First-principles data

Formula & Space group & System & Method & Remark & Result & experimental value \\
\hline
(110) SiTi₂Zn surface & Pmmm & 9.0 Å thick & DFT (PBEsol) & - & computed bandgap energy 0.00 eV & - \\
beta-vanadium(V) oxide & - & - & rev-vdW-DF2 & doubtful & conduction-band effective mass 1.02 m_e & - \\
(010) CoGeNiSi surface & Pmc2₁ & 5.8 Å thick & DFT (PBEsol) & - & work function 4.38 eV & - \\
(10-11) GST124 surface & R-3m & 11.0 Å thick & PET-MAD-S 1.6 (machine-learned potential) & - & surface energy per unit area 0.22 J/m2 & - \\
Ga₂NP & C2/m & - & DFT (PBEsol) & doubtful: it relaxed to a cell whose proportions differ from the given one's by over 8% & volume 15.5 Å3/atom & - \\
ordered Hf₀.₇₅Zr₀.₂₅N & P4/mmm & point defect B_N (next to 2 Hf and 4 Zr), 1/16 substitution & r2SCAN meta-GGA & - & near-Fermi-level density of states (DOS, window half-width ≈ 0.4 eV) 0.278 states/eV per atom & - \\
IrSe2 & Pa-3 & - & HSE03 & - & computed bandgap energy 0.00 eV & IrSe2 (Pnma): band gap 1.0 eV (powder, 300 K, optical absorption) \\
alpha-ThSi2-type lanthanum disilicide & - & - & DFT (PBE) & - & unit-cell edge length a 4.337 angstrom; unit-cell edge length c 13.87 angstrom & a = 4.31, c = 13.8 Å (β, α-ThSi2 type) \\
(11-20) Li₅Mg surface & P-6m2 & 6.1 Å thick & DFT (PBEsol) & - & near-Fermi-level density of states (DOS, window half-width ≈ 0.2 eV) 0.620 states/eV per atom & - \\
CdS₆Zn₅ & P3m1 & point defect V_Zn⁰ (site 2 of 5), 36-atom simulation cell, with respect to the elemental phases & DFT (PBEsol) & - & energy of formation 4.01 eV & - \\
6H-ZnS & P63mc & - & DFT (PBE) & - & unit-cell edge length a 3.847 angstrom; unit-cell edge length c 18.87 angstrom & a = 3.82, c = 18.71 Å (6H) \\
ordered Al₀.₂₅In₀.₇₅P & P-43m & point defect Si_Al, 1/4 substitution & r2SCAN meta-GGA & - & unit-cell edge length a 5.792 angstrom; mean dopant–neighbour distance over the 4 closest atoms 2.312 angstrom; volumetric strain based on volume per atom -0.076 % & - \\
ordered Ge₀.₅Si₂.₅N₄ & Pm & point defect C_N (site 7 of 8), 1/16 substitution & mBJ & - & cell spin magnetic moment 1 μ_B; maximum spin magnetic moment on a single atom 0.411 μ_B & - \\
ordered In₀.₅Ga₀.₅P & P3m1 & - & DFT (PBEsol) & - & unit-cell edge length a 3.986 angstrom; unit-cell edge length c 6.594 angstrom & - \\
Cl₃K₂Na & P-3m1 & point defect Se_Cl (next to 6 K), biaxial ε∥ = +1.5% in (0001) ({111} in cubic indices), 16.7% Se & SCAN & - & cell spin magnetic moment 1 μ_B; maximum spin magnetic moment on a single atom 0.429 μ_B & - \\
(010) ordered Ga₀.₅Al₀.₅P surface & Pmc2₁ & 13.3 Å thick & PET-OMAD-S (machine-learned potential) & - & surface energy per unit area 0.91 J/m2 & - \\